First-principles data

crystal	symmetry	case	theory	result	experiment
In6WO12	R-3	(0001)-plane biaxial strain: +3%	PBEsol	strain along the (0001) plane normal -2.447 %	-
rock-salt CdS	-	-	LDA	cell volume per atom 19 Å^3/atom	CdS (F-43m): volume 24.81 Å³/atom (diffraction)
ordered Ta0.5Nb0.5Co2	R-3m	-	PBEsol	net magnetization 0.1 Bohr magnetons per atom	-
SrCaO2	P-6m2	+2% uniaxial strain along [1-100]	PET-OMAD-S+D3(BJ) (machine-learned potential)	strain-induced change in total energy 2.676 meV per atom; uniaxial stress σ (positive in tension) 2.973 GPa	-